According to HSE06@PBE, the (11-20) surface of hexagonal Li3P (space group P63/mmc) (8.5 Å film) has a computed E_gap of 1.58 eV.

At the optB88-vdW level, zinc-blende InSb (space group F-43m) (remark: doubtful: the k-mesh, or the interpolation on it, may be too coarse) shows a longitudinal sound speed in the polycrystalline material of 3.280 km s⁻¹, an isotropic aggregate VS of 1.637 km s⁻¹ and a ΘD (elastic) of 164.4 K. Experiment gives it a longitudinal speed of sound of 3.66 km/s (298 K), a transverse speed of sound of 1.91 km/s (293 K) and a Debye temperature of 203 K.

According to PBE, Zr2InN3 (space group Immm) has a mean In–neighbor distance (6 nearest neighbors) of 2.336 Å.

According to HSE06@PBE, W_Mo^0 (site 1 of 2) in hexagonal ordered W0.25Mo0.75Se2 (space group No. 187) (simulation box of 48 atoms) has a computed widest gap in the density of states around EF of 1.360 eV and a computed occupied-unoccupied gap of 1.360 eV.

According to MS2, hexagonal CaCu5 (space group No. 191) has a computed E_gap of 0.00 eV.

According to r2SCAN+rVV10, a 2D slab of ordered GaTe0.5S0.5 (remark: doubtful) has an ionisation energy of 5.09 eV.

At the PBEsol level, monoclinic GeHfSiO6 (space group No. 3) shows a me* of 0.67 m_0.

At the PBEsol level, N substituting for O (site 3 of 3) in BaSrTi2O6 (space group Amm2) (8.33% N) shows an a-axis length of 7.920 Å, a b of 5.592 Å, a lattice parameter c of 5.600 Å, a doped-site bond distance d_avg, averaged over the 2 nearest neighbours of 1.955 Å and a relative change in mean atomic volume of 0.678 %.

At the PBE level, the (010) surface plane of monoclinic ordered Al0.25Ga0.75N (space group No. 8) (thickness t = 4.8 Å) shows a specific surface energy of 1.85 J m-2.

According to HSE06@PBE, a 2D slab of hexagonal WS2 (space group No. 194) (1L nanosheet) has a CBM depth below vacuum of 3.40 eV. When WS2 (R3m) is measured, the electron affinity is 3.62 eV (film, 1 layer, inverse photoemission with UPS).

At the PBEsol level, Bi_Ti (site 1 of 2) in orthorhombic ordered Hf0.25Ti0.75N (space group No. 65) (1-in-12 replacement) shows an average DOS within approximately ±0.4 eV of the Fermi level of 0.413 states/eV per atom.

According to PBE, Li2VAlO4 (space group P2/m) has an a-axis length of 5.092 Å, a b of 2.843 Å and a lattice parameter c of 5.137 Å.

At the PBE+D3 level, orthorhombic ordered Ga0.5Al0.5P (space group No. 26) (remark: doubtful: it includes the strain energy of another functional's geometry) shows a heat of formation of -0.53 eV per atom.

According to PBE, the (100) surface plane of Rh2O3(II)-type In2O3 (thickness t = 12.0 Å) (remark: doubtful: it includes the strain energy of another functional's geometry) has a specific surface energy of 1.03 J m-2.

At the optB88-vdW level, a neutral Hf vacancy (site 1 of 2) in HfZrMoN3 (space group P3m1) (48-atom cell) shows an average DOS within approximately ±0.4 eV of the Fermi level of 0.365 states/eV per atom.

At the r2SCAN+D4 level, RbO3Br (space group R3m) shows a mean high-frequency relative permittivity of 2.783, an isotropically averaged refractive index n(λ → ∞) of 1.668 and a signed birefringence (nε − nω) of -0.135.